With r²SCAN, we obtain for Cs2CdV2O6Cl2 (space group Cm) an atomic volume of 21.2 Å³ per atom. With r2SCAN+U, we obtain for MnFe(PO4)2 (space group Pmc21) an atomic volume of 11.4 Å³ per atom. Calculations on MgTiOsPt (space group F-43m) with PBE yield an atomic volume of 15.2 Å³ per atom. With PBE, we obtain for AuIn2 (space group C2/m) an atomic volume of 24.1 Å³ per atom. In the lab, AuIn2 (Fm-3m) shows a volume of 22.91 Å³/atom (diffraction). Calculations on ordered Hf0.5Ti0.5Ni3 (space group P63/mmc) with r²SCAN yield an atomic volume of 12.0 Å³ per atom. With r²SCAN, we obtain for KLiSi2O5 (space group Cm) an atomic volume of 13.4 Å³ per atom. Experiment gives KLiSi2O5 (P21) a volume of 12.99 Å³/atom (150 K, diffraction). With r2SCAN+rVV10, we obtain for AlHSe (space group P-6m2) an atomic volume of 17.8 Å³ per atom. With r²SCAN, we obtain for Li6TaNbS8 (space group F-43m) an atomic volume of 27.9 Å³ per atom. With r²SCAN, we obtain for ThMnSi (space group P4/nmm) an atomic volume of 20.8 Å³ per atom. Calculations on FeCoP3S (space group P21) with r²SCAN yield an atomic volume of 13.1 Å³ per atom. Calculations on CsTaTeO6 (space group Imma) with r²SCAN yield an atomic volume of 15.3 Å³ per atom. Calculations on Li8Cu3Sb4 (space group P-43m) with r²SCAN yield an atomic volume of 16.6 Å³ per atom. With r2SCAN+rVV10, we obtain for Pb2ThKrO4 (space group P4/mmm) an atomic volume of 21.6 Å³ per atom. With r²SCAN, we obtain for BaNi2S2 (space group I4/mmm) an atomic volume of 18.1 Å³ per atom. Calculations on Al17Mo4S32 (space group R3m) with r²SCAN yield an atomic volume of 18.2 Å³ per atom. Calculations on PdF2 (space group I41/amd) with PBE0 yield an atomic volume of 15.5 Å³ per atom. Experiment gives PdF2 (P42/mnm) a volume of 13.87 Å³/atom (diffraction).